Computed values

WMo₃ (P4/mmm), Nb at the W position (Nb(W)), 12.5% Nb doping, +1.5% biaxial strain in the (001) plane
functional: GGA-PBEsol
lattice parameter a: 3.181 Å
lattice parameter c: 6.226 Å
mean dopant–neighbour distance over the 8 closest atoms: 2.753 Å
relative change in volume per atom: 0.149 %

BaCd2CSe (P3m1), under -1% of biaxial strain in the (0001) plane (on the ordered crystal's own axes)
functional: GGA-PBE
lattice parameter a: 4.233 Å
lattice parameter c: 7.784 Å

Si₂GeSn (P3m1)
functional: r²SCAN
lattice parameter a: 4.072 Å
lattice parameter c: 6.745 Å

Mg₂Sb₃ (P3̄m1)
functional: GGA-PBE
lattice parameter a: 4.779 Å
lattice parameter c: 7.124 Å
calculated density: 4.879 g cm⁻³
mean NN distance: 2.996 Å
smallest interatomic separation: 2.988 Å

Zr2VN3 (P-3m1)
functional: GGA-PBE
lattice parameter a: 3.178 Å
lattice parameter c: 15.13 Å

BiSb₃ (R3m)
functional: GGA-PBEsol
lattice parameter a: 4.377 Å
lattice parameter c: 22.47 Å
calculated density: 7.674 g cm⁻³
mean NN distance: 2.968 Å
smallest interatomic separation: 2.942 Å

barium aluminum tantalate (P4/mmm), Zn at the Al position (Zn(Al)), substituted fraction x = 1/4
functional: GGA-PBEsol
lattice parameter a: 4.007 Å
lattice parameter c: 8.155 Å
mean dopant–neighbour distance over the 6 closest atoms: 2.163 Å
relative change in volume per atom: 2.034 %

Pb₂SSe (Pmmn)
functional: GGA-PBE
lattice parameter a: 4.308 Å
unit-cell edge length b: 6.130 Å
lattice parameter c: 8.625 Å
calculated density: 7.662 g cm⁻³
mean NN distance: 3.016 Å
smallest interatomic separation: 2.995 Å

CdHgZn₂S₄ (R3m), Se at the S position (Se(S)) (next to 3 Hg and 1 Zn), substituted fraction x = 1/16
functional: GGA-PBEsol
lattice parameter a: 3.959 Å
lattice parameter c: 39.37 Å
mean dopant–neighbour distance over the 4 closest atoms: 2.549 Å
relative change in volume per atom: 0.890 %

cubic dicalcium silicide
functional: r²SCAN
lattice parameter a: 7.168 Å
calculated density: 1.952 g cm⁻³
mean NN distance: 3.104 Å
smallest interatomic separation: 3.104 Å
experiment: Ca2Si (PbCl2 type, Pnma): density = 2.17 g/cm³

CSi₃ (P4̄m2)
functional: GGA-PBEsol
lattice parameter a: 3.415 Å
lattice parameter c: 5.002 Å

PbCdSSe (R3m), Bi substituting for Pb, 1 in 7
functional: GGA-PBEsol
lattice parameter a: 4.063 Å
lattice parameter c: 19.92 Å
mean dopant–neighbour distance over the 6 closest atoms: 2.908 Å
relative change in volume per atom: -0.050 %

PdNiGeSi (Pmn2₁)
functional: GGA-PBE
lattice parameter a: 3.477 Å
unit-cell edge length b: 5.535 Å
lattice parameter c: 6.016 Å
calculated density: 7.626 g cm⁻³
mean NN distance: 2.391 Å
smallest interatomic separation: 2.349 Å

Cd2SeTe (R3m)
functional: GGA-PBEsol
lattice parameter a: 4.451 Å
lattice parameter c: 21.79 Å

AlB2-type tantalum diboride (P6/mmm)
functional: GGA-PBE
lattice parameter a: 3.098 Å
lattice parameter c: 3.329 Å
calculated density: 12.16 g cm⁻³
mean NN distance: 2.007 Å
average nearest-neighbor distance around Ta (CN = 12): 2.443 Å
experiment: a = 3.098, c = 3.24 Å (diffraction), density = 12.58 g/cm³

wurtzite cadmium monoxide
functional: r²SCAN
lattice parameter a: 3.666 Å
lattice parameter c: 5.660 Å
calculated density: 6.474 g cm⁻³
mean NN distance: 2.200 Å
smallest interatomic separation: 2.200 Å
experiment: CdO (cubic, Fm-3m): density = 8150 kg/m³ (298 K)

In₇GaN₈ (P3m1), Pb at the In position (Pb(In)) (site 5 of 7), Pb doping level: 14.3%
functional: GGA-PBEsol
lattice parameter a: 3.518 Å
lattice parameter c: 23.05 Å
mean dopant–neighbour distance over the 4 closest atoms: 2.270 Å
relative change in volume per atom: 2.815 %

Ti₂CSn MAX phase
functional: GGA-PBE
lattice parameter a: 3.177 Å
lattice parameter c: 13.79 Å
calculated density: 6.239 g cm⁻³
mean NN distance: 2.351 Å
smallest interatomic separation: 2.144 Å
experiment: a = 3.163, c = 13.675 Å, density = 6.4 g/cm³ (theoretical density from lattice parameters)

YScCo₄B₄ (P4/mmm), Hf at the Y position (Hf(Y)), substituted fraction x = 1/4
functional: GGA-PBE
lattice parameter a: 3.504 Å
lattice parameter c: 8.800 Å
mean dopant–neighbour distance over the 16 closest atoms: 2.836 Å
relative change in volume per atom: -2.282 %

Ga3PAs2 (Pmm2), Si substituting for As (site 3 of 3), 1 in 8
functional: GGA-PBEsol
lattice parameter a: 3.939 Å
unit-cell edge length b: 11.87 Å
lattice parameter c: 5.549 Å
mean dopant–neighbour distance over the 4 closest atoms: 2.377 Å
relative change in volume per atom: -0.624 %

NaInRe2O8 (I-4)
functional: GGA-PBEsol
lattice parameter a: 5.590 Å
lattice parameter c: 12.02 Å

Cd₂ZnSe₂Te (Cm)
functional: GGA-PBEsol
lattice parameter a: 15.81 Å
unit-cell edge length b: 4.291 Å
lattice parameter c: 10.27 Å

RbAgO (I4/mmm), Co substituting for Ag, 1 in 12
functional: GGA-PBEsol
lattice parameter a: 9.900 Å
lattice parameter c: 5.782 Å
mean dopant–neighbour distance over the 2 closest atoms: 1.750 Å
relative change in volume per atom: -0.931 %

C15b ZrNi₅, Mo at the Zr position (Mo(Zr)), substituted fraction x = 1/4
functional: GGA-PBE
lattice parameter a: 6.662 Å
mean dopant–neighbour distance over the 16 closest atoms: 2.739 Å
relative change in volume per atom: -1.880 %

In₄As₃P (P4̄3m)
functional: GGA-PBE
lattice parameter a: 6.118 Å
calculated density: 5.186 g cm⁻³
mean NN distance: 2.626 Å
average nearest-neighbor distance around As (CN = 4): 2.665 Å

GaAlP₂ (P1), Zn at the Ga position (Zn(Ga)) (site 2 of 3), substituted fraction x = 1/6
functional: GGA-PBE
lattice parameter a: 3.870 Å
unit-cell edge length b: 6.413 Å
lattice parameter c: 10.25 Å
mean dopant–neighbour distance over the 4 closest atoms: 2.379 Å
relative change in volume per atom: -0.260 %

SmPd₂Ga₂ (I4/mmm)
functional: LDA
lattice parameter a: 4.058 Å
lattice parameter c: 10.82 Å
calculated density: 9.372 g cm⁻³
mean NN distance: 2.613 Å
smallest interatomic separation: 2.482 Å
experiment: a = 4.217, c = 10.414 Å (298 K, diffraction)

PtIn₂ (Fm3̄m), Al at the In position (Al(In)), substituted fraction x = 1/16
functional: r²SCAN
lattice parameter a: 6.383 Å
mean dopant–neighbour distance over the 4 closest atoms: 2.656 Å
relative change in volume per atom: -1.302 %

rock salt hafnium(III) nitride (Fm3̄m), S at the N position (S(N)), S doping level: 3.7%
functional: GGA-PBE
lattice parameter a: 4.573 Å
mean dopant–neighbour distance over the 6 closest atoms: 2.449 Å
relative change in volume per atom: 1.707 %

GaAlPSb (Cm), Ni at the Al position (Ni(Al)), biaxially strained by -1.5% in the ordered crystal's own (101̄0) plane, 1 out of 9
functional: GGA-PBEsol
lattice parameter a: 7.042 Å
unit-cell edge length b: 4.026 Å
lattice parameter c: 7.028 Å
mean dopant–neighbour distance over the 4 closest atoms: 2.293 Å
relative change in volume per atom: -1.491 %

In₄As₃Sb (Amm2), Sn at the As position (Sn(As)) (site 2 of 2), Sn doping level: 16.7%
functional: GGA-PBEsol
lattice parameter a: 4.440 Å
unit-cell edge length b: 8.723 Å
lattice parameter c: 12.63 Å
mean dopant–neighbour distance over the 4 closest atoms: 2.757 Å
relative change in volume per atom: 2.553 %

In₂Ga₄PSb₅ (Pm), Mg at the In position (Mg(In)) (next to 4 Sb), substituted fraction x = 1/4
functional: GGA-PBE
lattice parameter a: 7.622 Å
unit-cell edge length b: 4.350 Å
lattice parameter c: 10.92 Å
mean dopant–neighbour distance over the 4 closest atoms: 2.755 Å
relative change in volume per atom: -0.930 %